Calculated properties

Formula & Symmetry & System & experimental value & Functional & Result \\
\hline
YAl3B4O12 & R32, rhombohedral & at 16 GPa & YAl3B4O12 (R32) at ambient pressure: optical gap = 7.29 eV (vacuum-ultraviolet transmission cutoff) & DD-r²SCANH & computed smallest direct gap 9.361 eV \\
Y2Pt2O5 & P42/m & - & - & PBEsol & computed smallest direct gap 2.100 eV \\
BaLuO6I & P312, trigonal & - & - & PBEsol+D3(BJ) & computed smallest direct gap 2.214 eV \\
Zn2SnSiAs4 & I-4, tetragonal & - & - & SCAN0 & computed smallest direct gap 2.257 eV \\
AgCuAl2S4 & I-42m, tetragonal & - & - & HSE06 & computed smallest direct gap 2.638 eV; hole mass (harmonic mean over directions) 0.650 m_e \\
Rb2MgHgF6 & Fm-3m, cubic & - & - & LDA & computed smallest direct gap 3.077 eV \\
Mg2Cd4Se2S3Te & Cm & +1.8% shear strain between [100] and [010] & - & r²SCAN & computed smallest direct gap 1.350 eV \\
PbHfS3 & R-3, rhombohedral & in the unit cell of BaHfS3 & - & HSE12 & computed smallest direct gap 2.828 eV; median energy of the optical transitions 5.022 eV \\
K2TlPO4 & Imm2, orthorhombic & (001) in-plane biaxial strain of -0.75% & - & r²SCAN+D3(BJ) & computed smallest direct gap 4.198 eV \\
Al3B4P5As2 & Imm2, orthorhombic & +1.5% (010) biaxial strain, out-of-plane dimension fixed & - & r²SCAN & computed smallest direct gap 0.281 eV \\
Al5P2AsSb2 & Imm2, orthorhombic & at 1.5 GPa & - & HSE06 & computed smallest direct gap 1.520 eV \\
Ga4Si2TeSe & I-4, tetragonal & at 1 GPa & - & WC & computed smallest direct gap 0.756 eV \\